First-principles data

La₅Pb₃ (No. 193) by SCAN -> computed energy gap 0.00 eV
MnCoPdNi (No. 47) by GGA-PBE -> density ρ 9.117 g/cm3, nearest-neighbor distance averaged over all atoms 2.614 Å, unit-cell edge length a 3.683 Å, lattice parameter b 3.711 Å, c-axis lattice parameter 3.718 Å, mean distance between the manganese site and the 12 closest atoms 2.619 Å
AlIn4GaTe3Se3, sheet, -0.75% biaxial strain in its plane by GGA-PBEsol (remark: doubtful) -> EA 3.76 eV
HfZr₃V₂N₆ (No. 164) by MACE-MPA-0 (machine-learned potential) -> volume 11.3 Å³/atom
Mo₂N (No. 141), ε_biax = -1% in the (110) plane by GGA-PBE -> out-of-plane strain ε⊥ for the (110) orientation 0.841 %
Sc₂BiSbSe₄Te₂, two-dimensional (2D) nanosheet, under an in-plane biaxial strain of +2% by GGA-PBEsol -> hole effective mass (harmonic mean over directions) 0.399 m₀, strain energy Es 5.838 meV per atom, mean in-plane 2D stress (positive = tensile) 1.659 N/m
LuNbSe₆ (No. 6) by DFT-LDA (remark: doubtful: it includes the strain energy of another functional's geometry) -> formation energy from the elements -0.88 eV per atom
NiCu₂ (No. 139) by GGA-PBE -> lowest zone-center optical phonon frequency (negative if imaginary) 154.6 cm^-1
Cd2SSe (P3m1) by PET-OMAD-S (machine-learned potential) -> formation energy from the elements -0.59 eV per atom
ScPb₂TaO₆ (No. 38), ε_biax = +2.4% in the (010) plane by rev-vdW-DF2 -> computed energy gap 2.93 eV
SnGeSi6 (P-42m), at 3 GPa by DFT-LDA -> computed energy gap 0.00 eV
ScTeCl, two-dimensional (2D) nanosheet by DFT-LDA -> formation energy from the elements -1.36 eV per atom
Cd₃S₂Se (No. 5) by GW (G0W0@PBE) -> computed energy gap 1.18 eV
β-Sn (No. 141), ε_biax = +2% in the (001) plane by GGA-PBE -> computed energy gap 0.00 eV [measured: unstrained Sn (I41/amd): band gap 0 eV (a metal, no gap)]
MoV₃S₈ (No. 12) by DFT-LDA -> formation energy from the elements -1.01 eV per atom
Pb₈C₅Ge₃ (No. 6), at 10 GPa by r²SCAN -> N(E) within ~0.4 eV of EF 0.302 states/eV per atom
LaHO₂ (No. 11) by GGA-PBEsol -> volume 13.0 Å³/atom
Hf₄AuCuAl₆ (No. 12) by GGA-PBEsol -> density ρ 9.469 g/cm3, nearest-neighbor distance averaged over all atoms 2.700 Å, unit-cell edge length a 8.890 Å, lattice parameter b 5.251 Å, c-axis lattice parameter 9.089 Å, β angle of the conventional unit cell 110.0 °
BaAlBO₃F₂ (No. 190), ε_biax = -1% in the (0001) plane by PBE0@PBE -> computed energy gap 9.11 eV [measured: unstrained BaAlBO3F2 (P-62c): optical gap 7.52 eV (UV absorption edge)]
NiCuIn3 (P3m1), -1.5% uniaxial strain along [1-100] by DFT-LDA -> N(E) within ~0.2 eV of EF 0.238 states/eV per atom
HfS2 (Pa-3) by vdW-DF-C09 -> volume 20.1 Å³/atom
Cu₂RhCoAl₄ (No. 123) by SevenNet-l3i5 (machine-learned potential) (remark: without LO-TO splitting) -> ω_max(Γ) 334 cm^-1
HfZr2TiS8 (I-42m) by GGA-PBEsol -> density ρ 4.659 g/cm3, nearest-neighbor distance averaged over all atoms 2.428 Å, unit-cell edge length a 6.125 Å, c-axis lattice parameter 12.64 Å, average distance from the S site to its first coordination shell 2.482 Å
LaAlPAs (No. 156), fixed InAlPAs cell by DFT-LDA (remark: doubtful) -> N(E) within ~0.2 eV of EF 0.135 states/eV per atom